Simulation summary

Within r²SCAN, Ta3VMn4 (P4/mmm, no. 123) is found to have a cell volume per atom of 14.1 Å³/atom.
Within r²SCAN, Ti4Ga5Al (P4/m, no. 83) is found to have a cell volume per atom of 15.4 Å³/atom.
As measured, Tb2Pd2Pb (P4/mbm) has a volume of 22.15 Å³/atom (diffraction). Within r²SCAN, Tb2Pd2Pb (P4/mbm) is found to have a cell volume per atom of 22.4 Å³/atom.
Na2CuHgF8 (P-1) was studied in r²SCAN, where its cell volume per atom equals 13.2 Å³/atom.
Sc2PdGe3 (Cm, no. 8) was studied in r²SCAN, where its cell volume per atom equals 17.9 Å³/atom.
Within r²SCAN, Hf2ZrSi2 (P4/mbm, no. 127) is found to have a cell volume per atom of 18.2 Å³/atom.
Within r²SCAN, Ca7Sn3O2 (Cmmm) is found to have a cell volume per atom of 23.5 Å³/atom.
Within r2SCAN+rVV10, La4Bi2SbTe (P2/m, no. 10) is found to have a cell volume per atom of 35.3 Å³/atom.
Experiment gives CuPtF6 (P-1) a volume of 12.28 Å³/atom (diffraction). CuPtF6 (Cc, no. 9) was studied in r²SCAN, where its cell volume per atom equals 11.9 Å³/atom.
Within r²SCAN, Na4AgCl5 (Immm, no. 71) is found to have a cell volume per atom of 21.9 Å³/atom.
Within r2SCAN+rVV10, RbCuZrTeSe2 (Cmcm, no. 63) is found to have a cell volume per atom of 27.6 Å³/atom.
La2MnIr3Sb4 (P-4m2, no. 115) was studied in r²SCAN, where its cell volume per atom equals 22.3 Å³/atom.
Ba6Ga2Bi (Immm, no. 71) was studied in r²SCAN, where its cell volume per atom equals 44.3 Å³/atom.
MgIr2Cu (C2/m, no. 12) was studied in r²SCAN, where its cell volume per atom equals 14.1 Å³/atom.
Within r2SCAN+U, SrFe4O8 (P-1) is found to have a cell volume per atom of 13.8 Å³/atom.
Within r2SCAN+U, Mn2UPuO8 (Cmmm, no. 65) is found to have a cell volume per atom of 12.6 Å³/atom.
Within r²SCAN, V3Ni2Rh3 (Pmmm, no. 47) is found to have a cell volume per atom of 12.6 Å³/atom.
Within r²SCAN, Co5Ge7 (I4mm, no. 107) is found to have a cell volume per atom of 13.6 Å³/atom.
Ba2Ag12Al5 (R-3m) was studied in r²SCAN, where its cell volume per atom equals 19.9 Å³/atom.
Sr4NiRh3O12 (Im-3m, no. 229) was studied in r2SCAN+U, where its cell volume per atom equals 12.2 Å³/atom.
In experiments on C20H20F6O4PS12 (P-1), the volume is 12.20 Å³/atom (293 K, diffraction). C20H20F6O4PS12 (P-1, no. 2) was studied in r2SCAN+rVV10, where its cell volume per atom equals 11.6 Å³/atom.
Within r²SCAN, MnCu3 (Pmmn, no. 59) is found to have a cell volume per atom of 12.2 Å³/atom.
LiCeCuP2 (P3m1, no. 156) was studied in r²SCAN, where its cell volume per atom equals 18.1 Å³/atom.
In the lab, FeAsS (P-1) shows a volume of 14.54 Å³/atom (diffraction). Within r²SCAN, iron arsenic sulfide (FeAsS) (Pmn2_1, no. 31) is found to have a cell volume per atom of 14.7 Å³/atom.